Computed values

| Crystal | Space group | System | Functional | Result | experimental value |
|---|---|---|---|---|---|
| Mg5Cd | P-62m | - | DFT-PBEsol | crystal density 2.997 g cm⁻³; mean nearest-neighbor separation 3.098 Å; unit cell dimension a 5.426 Å; unit cell dimension c 5.084 Å; mean interatomic distance between cadmium and its 12 nearest neighbouring atoms 3.117 Å; mean interatomic distance between magnesium and its 12 nearest neighbouring atoms 3.128 Å | - |
| Ti2RuAl | Fm-3m | - | PET-OMat-S (machine-learned potential) | GH 29.61 GPa; E_VRH 83.18 GPa; C11 205.9 GPa; C12 90.06 GPa; C13 138.3 GPa; C33 158.7 GPa | - |
| ordered Sc0.5Ga0.5N | R-3m | +0.5% biaxial strain in the (0001) plane | DFT-PBEsol | transverse elastic wave velocity in the polycrystal 4.203 km/s; θD^el 641.0 K | - |
| ZnTe | F-43m | - | DFT-PBEsol | crystal density 5.733 g cm⁻³; mean nearest-neighbor separation 2.628 Å; unit cell dimension a 6.069 Å; average of the 4 shortest interatomic distances from the Zn site 2.628 Å | density 5.65 g/cm³, a = 6.09 Å (zincblende, 300 K) |
| TiSi2 | I4/mmm | - | PET-OMAD-S (machine-learned potential) | average volume per atom 13.9 A^3/atom | TiSi2 (Fddd): volume 14.14 Å³/atom (diffraction) |
| YAlN2 | P3m1 | at 1.5 GPa | DFT-PBEsol | average volume per atom 13.9 A^3/atom | - |
| body-centered tetragonal indium metal | - | - | PW91 | density of states within about 0.2 eV of the Fermi energy 0.441 states/eV per atom; mean Fermi speed 15.34 10⁵ m/s | - |
| lithium fluoride (LiF) | - | +1.5% uniaxial strain along [001] | DFT-r2SCAN | average volume per atom 8.0 A^3/atom | unstrained LiF (Fm-3m): volume 8.17 Å³/atom (diffraction) |